Simulation summary

Ga4P3Sb (space group #1) by SCAN0 -> calculated max. energy gap near E_F 1.716 eV, calculated electronic gap between occupied and empty levels 1.716 eV
manganese iron boride (MnFeB2) (space group #38), (010) surface, film 8.7 angstroms in thickness by HSE -> N(E) within ~0.2 eV of E_F 0.277 states/eV per atom, electron spin polarization in an energy window around E_F 8.98 %, highest spin moment of any atom 3.694 Bohr magnetons
tetragonal SiS2 (space group I-42d) by r²SCAN -> formation enthalpy -0.76 eV/atom [measured: SiS2 (Ibam): formation enthalpy = -250 kJ/mol, or -0.88 eV/atom (298 K, thermochemical tables)]
zirconium nickel silicide (ZrNi2Si2) (space group #139), iridium replacing silicon (IrSi), 1/10 substitution by GGA-PBEsol -> ΔE_sub 2.07 eV